Within PET-MAD-S 1.6 (machine-learned potential), TiO2 (Fd-3m) is found to have a G_Hill of 15.06 GPa and an aggregate Young's modulus Y (VRH) of 42.78 GPa. Experiment gives TiO2 (rutile, P42/mnm) a shear modulus of 109.48 GPa (single crystal, 298 K, Hill average from single-crystal constants, Brillouin scattering) and a Young's modulus of 293 GPa (isotropic average).
ordered BaZr₀.₅Ti₀.₅O₃ (I4/mmm, No. 139) was studied in r²SCAN, where its ρ equals 6.150 g/cm3, its avg. NN distance r_NN equals 2.183 Å, its unit cell dimension a equals 5.795 Å, its lattice parameter c equals 8.195 Å and its ⟨d⟩ from the Ba site to its 8 NNs equals 2.898 Å.
Within optB88-vdW, rock-salt CaS (Fm-3m) (+1.5% biaxial strain in the (001) plane, other dimensions held) (remark: doubtful) is found to have an average electron effective mass of 0.44 m₀.
Cd3 S4 Sn1 (R3̄m, No. 166) (on the lattice of Cd3GeS4) was studied in GGA-PBE, where its DOS near E_F (about ±0.2 eV) equals 0.152 states/eV per atom.
Within GGA-PBE, Ga2 In1 N3 (Cm, No. 8) is found to have a unit cell dimension a of 12.33 Å, a cell length b of 3.324 Å, a lattice parameter c of 7.921 Å, a ρ of 6.275 g/cm3, an avg. NN distance r_NN of 1.999 Å and a cell angle beta (conventional cell) of 105.0 degrees.
A sheet of GaTe (+1% biaxial strain in its plane) was studied in PET-MAD-S 1.6 (machine-learned potential) (remark: without LO-TO splitting), where its maximum zone-center phonon frequency (no LO-TO splitting) equals 286 cm^-1.
Mo1 Te4 Zr1 (Pmn2₁, No. 31) was studied in rev-vdW-DF2, where its DOS near E_F (about ±0.4 eV) equals 0.625 states/eV per atom.
Ag1 Rb2 Sb1 (Cmcm, No. 63) (-0.8% biaxial strain in the (100) plane) was studied in LDA, where its calculated direct gap E_g,dir equals 1.212 eV.
Within r²SCAN, B1 La1 Pt3 (P6/mmm, No. 191) (-0.8% biaxial strain in the (0001) plane) is found to have a DOS near E_F (about ±0.2 eV) of 0.387 states/eV per atom, a strain-induced change in total energy of 2.504 meV atom⁻¹ and a mean in-plane stress (negative in compression) of -2.809 GPa.
An ultrathin sheet of Br6 Mg2 Sn1 (+1.5% biaxial strain in its plane) was studied in HSE06@PBE, where its IP equals 7.0 eV.
Within GGA-PBE, Co4 Ru1 Si10 (I4/mmm, No. 139) (+2% biaxial strain in the (001) plane, other dimensions held) is found to have a DOS near E_F (about ±0.4 eV) of 0.438 states/eV per atom, a strain-induced change in total energy of 11.35 meV atom⁻¹ and a mean in-plane stress (negative in compression) of 6.457 GPa.
Within GGA-PBEsol, Ge6SSe3Te2 (C2/m) (at 1.5 GPa) is found to have a volume of 22 Å^3/atom.
Within PBE+U, CdVO3 (Pnma) is found to have a magnetic moment per atom of 0.2 Bohr magnetons per atom. Measurements on CdVO3 (Pnma) find a net moment of 0.2 μB/atom (roughly, at 2 K, by SQUID magnetometry, on a polycrystal).
Ba4 Co1 Mn1 O6 (Cc, No. 9) was studied in PBE+U, where its volume equals 18 Å^3/atom.
Cr1 In1 Mn2 O5 (P6₃/mmc, No. 194) was studied in PBE+U, where its maximum site-projected spin moment equals 4.570 μB.
LuAl3O6 (R3) (+0.8% uniaxial strain along [1-100]) was studied in GGA-PBE, where its strain-induced change in total energy equals 0.540 meV atom⁻¹ and its axial stress under uniaxial loading (tensile positive) equals 2.124 GPa.